PBE run on La2PbSnO6 in No. 148, uniaxial strain ∥ [11-20]: +2.4% finished: lattice parameter c = 14.78 angstrom, calculated density = 6.954 g/cm3, mean NN distance = 2.205 angstrom, shortest La nearest-neighbour distance = 2.351 angstrom, longest center-to-vertex distance in the La coordination polyhedron = 2.620 angstrom, average transverse strain = -0.768 %
r2SCAN run on Sr2HfTiO6 in No. 123, uniaxial strain ∥ [100]: -0.5% finished: lattice parameter c = 4.034 angstrom, calculated density = 6.415 g/cm3, mean NN distance = 2.141 angstrom, shortest O nearest-neighbour distance = 1.946 angstrom, longest center-to-vertex distance in the O coordination polyhedron = 2.049 angstrom, average transverse strain = 0.126 %
PBEsol run on Cs4MgAs2Cl12 in R-3m, -0.5% biaxial strain in the (10-10) plane finished: lattice parameter c = 35.35 angstrom, calculated density = 3.460 g/cm3, mean NN distance = 2.646 angstrom, shortest As nearest-neighbour distance = 2.324 angstrom, longest center-to-vertex distance in the As coordination polyhedron = 2.324 angstrom, (10-10) out-of-plane strain = 0.320 %
PBEsol run on BaPbSn2O6 in No. 123, uniaxial strain ∥ [100]: +0.5% finished: lattice parameter c = 8.194 angstrom, calculated density = 8.116 g/cm3, mean NN distance = 2.217 angstrom, shortest Sn nearest-neighbour distance = 2.027 angstrom, longest center-to-vertex distance in the Sn coordination polyhedron = 2.070 angstrom, average transverse strain = -0.122 %
PBEsol run on Cr2VAs2I2 in No. 12, (001) biaxial strain, ε = -2% (remark: doubtful: the run may have ended in a false, metastable or unconverged electronic or spin state) finished: lattice parameter c = 6.727 angstrom, calculated density = 6.212 g/cm3, mean NN distance = 2.526 angstrom, shortest As nearest-neighbour distance = 2.429 angstrom, longest center-to-vertex distance in the As coordination polyhedron = 2.497 angstrom
r²SCAN+rVV10 run on In2NBr in P-6m2 (remark: doubtful) finished: lattice parameter c = 18.48 angstrom
PBEsol run on BiCoS3 in No. 99, uniaxial strain ∥ [001]: -2% (remark: doubtful) finished: lattice parameter c = 5.760 angstrom
PBEsol run on CeZn5 in No. 191, (11-20) biaxial strain, ε = +1.2% finished: lattice parameter c = 4.230 angstrom, calculated density = 7.636 g/cm3, mean NN distance = 2.672 angstrom, shortest Ce nearest-neighbour distance = 3.032 angstrom, longest center-to-vertex distance in the Ce coordination polyhedron = 3.389 angstrom, (11-20) out-of-plane strain = -1.071 %; vs lab value: unstrained CeZn5 (P6/mmm): a = 5.43, c = 4.28 Å (diffraction)
rVV10 run on orthorhombic palladium disulfide in No. 61 (remark: doubtful) finished: lattice parameter c = 7.512 angstrom; vs lab value: a = 5.46, b = 5.541, c = 7.531 Å (diffraction, on the paper's own axes)
PBEsol run on chalcopyrite zinc silicon arsenide, (100) biaxial strain, ε = -2% finished: lattice parameter c = 10.70 angstrom, calculated density = 4.838 g/cm3, mean NN distance = 2.368 angstrom, shortest Si nearest-neighbour distance = 2.349 angstrom, longest center-to-vertex distance in the Si coordination polyhedron = 2.356 angstrom; vs lab value: unstrained ZnSiAs2 (I-42d): a = 5.606, c = 10.886 Å (experimental value quoted from earlier work); unstrained ZnSiAs2 (chalcopyrite, I-42d): density 4.7 g/cm³
r2SCAN run on Cu3In4 in No. 139, (100) biaxial strain, ε = -1.5% finished: lattice parameter c = 27.22 angstrom, calculated density = 8.118 g/cm3, mean NN distance = 2.736 angstrom, shortest In nearest-neighbour distance = 2.767 angstrom, longest center-to-vertex distance in the In coordination polyhedron = 3.512 angstrom, (100) out-of-plane strain = 1.950 %
PBEsol run on MnTe in P63/mmc, +2% biaxial strain in the (0001) plane (remark: doubtful) finished: lattice parameter c = 6.090 angstrom, longest center-to-vertex distance in the Mn coordination polyhedron = 3.045 angstrom; vs lab value: unstrained MnTe (NiAs type, P63/mmc): a = 4.12, c = 6.69 Å
PBEsol run on Ta3Ti2V2C7 in No. 166, (11-20) biaxial strain, ε = +1.5% finished: lattice parameter c = 52.85 angstrom, calculated density = 9.529 g/cm3, mean NN distance = 2.153 angstrom, shortest C nearest-neighbour distance = 2.109 angstrom, longest center-to-vertex distance in the C coordination polyhedron = 2.220 angstrom, (11-20) out-of-plane strain = -0.805 %
PBEsol run on Hf2CN in R-3m (remark: doubtful) finished: lattice parameter c = 15.79 angstrom
PBEsol run on high quartz (silica), (10-10) biaxial strain, ε = -2.4% finished: lattice parameter c = 5.454 angstrom, calculated density = 2.429 g/cm3, mean NN distance = 1.616 angstrom, shortest Si nearest-neighbour distance = 1.612 angstrom, longest center-to-vertex distance in the Si coordination polyhedron = 1.620 angstrom, (10-10) out-of-plane strain = 2.523 %; vs lab value: unstrained SiO2 (β-quartz, P6222): a = 5.01, c = 5.446 Å, density 2.53 g/cm³ (high-temperature form)
PBEsol run on ScAlN2 in No. 123, (100) biaxial strain, ε = -0.8% finished: lattice parameter c = 4.275 angstrom, calculated density = 4.239 g/cm3, mean NN distance = 2.138 angstrom, shortest Sc nearest-neighbour distance = 2.138 angstrom, longest center-to-vertex distance in the Sc coordination polyhedron = 2.140 angstrom, (100) out-of-plane strain = 0.334 %
PBEsol run on NiAs-type MgTe in P63/mmc, -1% biaxial strain in the (10-10) plane finished: lattice parameter c = 6.739 angstrom, calculated density = 4.954 g/cm3, mean NN distance = 2.935 angstrom, shortest Te nearest-neighbour distance = 2.935 angstrom, longest center-to-vertex distance in the Te coordination polyhedron = 2.955 angstrom, (10-10) out-of-plane strain = 0.840 %; vs lab value: unstrained MgTe (wurtzite, P63mc): density 3.85 g/cm³
PBE run on Li2TaNbO6 in No. 148, (11-20) biaxial strain, ε = -3% finished: lattice parameter c = 13.44 angstrom, calculated density = 6.131 g/cm3, mean NN distance = 1.950 angstrom, shortest Ta nearest-neighbour distance = 1.969 angstrom, longest center-to-vertex distance in the Ta coordination polyhedron = 1.995 angstrom, (11-20) out-of-plane strain = 1.744 %
PBE run on Sc4AlN5 in No. 139, uniaxial strain ∥ [100]: -1% finished: lattice parameter c = 22.14 angstrom, calculated density = 4.213 g/cm3, mean NN distance = 2.149 angstrom, shortest Al nearest-neighbour distance = 2.085 angstrom, longest center-to-vertex distance in the Al coordination polyhedron = 2.220 angstrom, average transverse strain = 0.181 %
LDA run on In3GaN4 in P63mc, +1% biaxial strain in the (10-10) plane finished: lattice parameter c = 5.597 angstrom, calculated density = 6.892 g/cm3, mean NN distance = 2.015 angstrom, shortest Ga nearest-neighbour distance = 1.936 angstrom, longest center-to-vertex distance in the Ga coordination polyhedron = 1.962 angstrom, (10-10) out-of-plane strain = -0.849 %
PBE run on AgBiCrMoO8 in No. 82, (110) biaxial strain, ε = -3% finished: lattice parameter c = 11.47 angstrom, calculated density = 6.153 g/cm3, mean NN distance = 1.831 angstrom, shortest Ag nearest-neighbour distance = 2.464 angstrom, longest center-to-vertex distance in the Ag coordination polyhedron = 2.683 angstrom, (110) out-of-plane strain = 5.177 %
PBEsol run on AgAu2N in No. 123, (001) biaxial strain, ε = +0.5% finished: lattice parameter c = 4.317 angstrom, calculated density = 11.21 g/cm3, mean NN distance = 2.117 angstrom, longest center-to-vertex distance in the N coordination polyhedron = 2.159 angstrom, (001) out-of-plane strain = -0.319 %
PBEsol run on Ti2CoCu in No. 123, uniaxial strain ∥ [100]: -2% finished: lattice parameter c = 2.993 angstrom, calculated density = 6.859 g/cm3, mean NN distance = 2.564 angstrom, shortest Ti nearest-neighbour distance = 2.564 angstrom, longest center-to-vertex distance in the Ti coordination polyhedron = 2.594 angstrom, average transverse strain = 0.772 %
PBEsol run on Hf2ZrTiN4 in No. 160, uniaxial strain ∥ [11-20]: +0.5% finished: lattice parameter c = 30.68 angstrom, calculated density = 10.41 g/cm3, mean NN distance = 2.202 angstrom, shortest Zr nearest-neighbour distance = 2.249 angstrom, longest center-to-vertex distance in the Zr coordination polyhedron = 2.282 angstrom, average transverse strain = -0.135 %